First-principles data

- Tl2CaO2 (R-3m, rhombohedral): r2SCAN electronic contribution to the dielectric constant from r2SCAN 6.70
- InS (indium monosulfide) (Cmc21, orthorhombic): HSE06 cell volume per atom 29.9 Å³/atom [observed: InS (Pnnm): volume = 23.29 Å³/atom (diffraction)]
- YIn3Te4 (Pm-3m, cubic): PBEsol with the coupling to phonons electronic specific heat coefficient γ 12.63 mJ/(mol K²)
- Mg2NiH4 (magnesium nickel hydride) (P41212, tetragonal): r2SCAN cell volume per atom 10.4 Å³/atom [observed: Mg2NiH4 (C2/m): volume = 9.81 Å³/atom (diffraction)]